## antifluorite Li2Te [Fm-3m]
PET-OMATPES (a learned potential that was trained on r²SCAN), at its own relaxed structure and not DFT's results
V/N: 22.9 Å³/atom
observed: volume = 22.93 Å³/atom (diffraction)

## BaGd2ZnO5 [Pnma]
r²SCANh results
remark: in its own antiferromagnetic order
net magnetic moment μ: 0.00 Bohr magnetons per atom

## Ta2AlC MAX phase [P63/mmc]
vdW-DF3-opt2 results
remark: without LO-TO splitting
highest phonon wavenumber at q = 0 (without LO–TO splitting): 668 cm-1

## rutile titania, on the r2SCAN structure
mTASK results
calculated Eg: 2.83 eV
observed: band gap = 3.0 eV (rutile)

## tetragonal RbPb2Br5 [I4/mcm], on the r2SCAN+rVV10 structure
CAM-B3LYP results
calculated Eg: 6.45 eV
observed: optical gap = 3.42 eV (polarized optical absorption edge)

## monoclinic KZn4(BO3)3 [P2/c]
r2SCAN results
cohesive energy: 5.09 eV/atom

## rutile FeF2 [P42/mnm]
r2SCAN results
unit cell dimension a: 4.652 Å
c-axis lattice parameter: 3.331 Å
observed: a = 4.679, c = 3.304 Å (rutile)

## triclinic Tl4Ta2S11 [P-1]
LDA results
formation energy per atom: -0.57 eV/atom